Computed values

rubidium iridium oxide Rb4IrO4 in C2/m by r2SCAN+rVV10 → calculated widest gap near the Fermi level 0.915 eV, calculated gap between filled and empty levels 0.915 eV
RbKTeF6 in P3 by DD-r2SCANH → calculated widest gap near the Fermi level 8.650 eV, calculated gap between filled and empty levels 8.650 eV
lithium tantalum fluoride LiTaF6 in R-3, substitutional lead on the lithium site, 1 in every 4 substituted by r²SCAN → calculated widest gap near the Fermi level 5.117 eV, calculated gap between filled and empty levels 0.000 eV
CuGaSiSe4 in I-4, neutral missing copper atom, supercell size: 35 atoms by HSE → calculated widest gap near the Fermi level 2.781 eV, calculated gap between filled and empty levels 0.000 eV
HgTeCl, 2D sheet by HSE → calculated widest gap near the Fermi level 2.114 eV, calculated gap between filled and empty levels 2.114 eV
TiO2-II in Pbcn, substitutional cobalt on the titanium site, with 12.5% cobalt by r2SCAN+rVV10 (remark: doubtful: the run may have ended in a false, metastable or unconverged electronic or spin state) → calculated widest gap near the Fermi level 1.027 eV, calculated gap between filled and empty levels 0.626 eV; vs lab value: TiO2 (Pbcn): band gap = 3.18 eV (powder, nanostructure, valence-loss EELS and UV-VIS diffuse reflectance)
chalcopyrite AgInTe2, substitutional cadmium on the indium site, 1 in every 8 substituted by HSE → calculated widest gap near the Fermi level 0.957 eV, calculated gap between filled and empty levels 0.000 eV; vs lab value: undoped AgInTe2 (I-42d): band gap = 0.95 eV (300 K, thermal gap)
BaCuAs in P213, La substituting for Ba, 1 in 16 by HSE → calculated widest gap near the Fermi level 1.093 eV, calculated gap between filled and empty levels 0.000 eV
ordered LiBa0.5Sr0.5Sb in P-3m1 by r2SCAN+D3(BJ) → calculated widest gap near the Fermi level 1.031 eV, calculated gap between filled and empty levels 1.031 eV
cesium palladium cobalt sulfide Cs2Pd2CoS4 in Fmmm, neutral oxygen interstitial, supercell size: 36 atoms by GW (G0W0@r2SCAN) → calculated widest gap near the Fermi level 1.089 eV, calculated gap between filled and empty levels 1.089 eV
In6TeS2Se3 in Cm, neutral S vacancy (site 2 of 2), 36-atom cell by r2SCAN+D3(BJ) → calculated widest gap near the Fermi level 0.664 eV, calculated gap between filled and empty levels 0.664 eV
beryllium lanthanum aluminum sulfide BeLa3AlS7 in P63 by r2SCAN+D3(BJ) → calculated widest gap near the Fermi level 2.478 eV, calculated gap between filled and empty levels 2.478 eV